Simulation summary

Q: What does PET-MAD-S 1.6 (machine-learned potential) give for orthorhombic AlN<sub>3</sub>ScY [Imm2] (biaxial ε<sub>∥</sub> = +1.2%, (001) plane)?
A: The strain energy per atom is 4.359 meV atom⁻¹ and the half-trace of the in-plane stress tensor (compression negative) is 4.942 GPa.

Q: What does PBE give for FePb2TaO6 [Pmm2]?
A: The volume is 13.3 Å^3/atom.

Task: estimate the PBE+D4+U result for CuAlF4 [Cmmm].
Answer: electron effective mass 0.58 m_e

Task: estimate the r²SCAN result for face-centered cubic Pt.
Answer: volume 15.3 Å^3/atom
Measurements on it find a volume of 15.08 Å³/atom (diffraction).

Task: estimate the PBE0@PBE result for 6H-CSi (biaxial ε<sub>∥</sub> = +1.2%, (11-20) plane).
Answer: theoretical energy band gap 3.47 eV
When unstrained CSi (6H, P63mc) is measured, the band gap is 3.0 eV (298 K).

Task: estimate the PET-OMAD-S (machine-learned potential) result for rhombohedral MgN<sub>2</sub>Si [R3m] (remark: without LO-TO splitting).
Answer: highest Γ-point phonon frequency 1029 1/cm
In the lab, MgN2Si (wurtzite-derived orthorhombic, Pna21) shows a highest zone-centre phonon of 1026 cm⁻¹ (powder, Raman).

Q: What does HSE03 give for rhombohedral AlO<sub>3</sub>Sc [R-3]?
A: The theoretical direct band gap is 6.301 eV.

Q: What does LDA give for orthorhombic BaCoOS [Cmcm] (+2.25% [010] uniaxial strain)?
A: The magnetic moment per atom is 0.69 μB per atom.

Q: What does PBE give for YVTe4 [P-6m2] (at 1.5 GPa)?
A: The volume is 28.9 Å^3/atom.

Q: What does LDA give for tetragonal CoFePt [I4mm]?
A: The density of states within about 0.2 eV of the Fermi energy is 1.235 states/eV per atom, the average Fermi velocity is 2.744 10⁵ m/s, the spin polarization near the Fermi level is -50.97 % and the maximum spin magnetic moment on a single atom is 2.706 μ_B.

Task: estimate the LDA result for laurionite (ClHOPb).
Answer: electron effective mass 0.83 m_e

Task: estimate the PET-OMat-S (machine-learned potential) result for orthorhombic CoMnPdPt<sub>5</sub> [Pmm2].
Answer: volume 14.8 Å^3/atom